1. Zr3Co2In3 in P31m: HSE electronic density of states near the Fermi level (within about 0.4 eV) 0.362 states/eV per atom
2. Sc4O in Pm-3m, W replacing Sc (12-fold site), 1/32 substitution: MS-B86bl electronic density of states near the Fermi level (within about 0.4 eV) 1.301 states/eV per atom
3. ZrSn4S2Se8 in P3m1, Te substituting for Se (site 5 of 8), 1 in 24: PET-OMat-S+D3(BJ) (machine-learned potential) substitution energy 0.54 eV
4. Ti2V2N in P4/mmm: GGA-PBEsol theoretical band gap 0.00 eV
5. MgBe2S3 in Cc, (010) surface, 16.4 Å film: GW (G₀W₀@PBEsol) theoretical Eg^dir 4.762 eV
6. CoFe, thin (110)-oriented layer, ~8 Å thick: r²SCAN work function 4.93 eV
7. Mg3NiO4 in Pm-3m: PBEsol0 theoretical widest gap in the density of states around EF 5.724 eV, theoretical ε(lowest unoccupied) − ε(highest occupied) 5.724 eV, largest atomic spin magnetic moment 1.667 μ_B
8. Al2Te3(010) surface in Cc, t_film = 6.3 Å: HSE ionization potential 5.72 eV
9. CaHOAt(010) surface in C2/m, t_film = 10.4 Å: HSE theoretical band gap 4.07 eV
10. MnNi2Al4 in R-3m: MS-PBEl electronic density of states near the Fermi level (within about 0.4 eV) 0.445 states/eV per atom, spin polarization P close to the Fermi level -28.38 %, largest atomic spin magnetic moment 3.058 μ_B
11. CsCN4O2 in P-1: r²SCAN cell parameter a 5.433 angstrom, lattice parameter b 7.375 angstrom, unit-cell parameter c 7.426 angstrom, density ρ 3.181 g cm⁻³, average distance from each atom to its closest neighbor 1.520 angstrom, minimum interatomic distance 1.259 angstrom; vs measured: a = 5.393, b = 7.356, c = 7.428 Å (single crystal, 153 K, single-crystal X-ray diffraction, on the paper's own axes)
12. RbIrTe2(11-20) surface in R-3m, t_film = 8.2 Å: SCAN theoretical Eg^dir 0.583 eV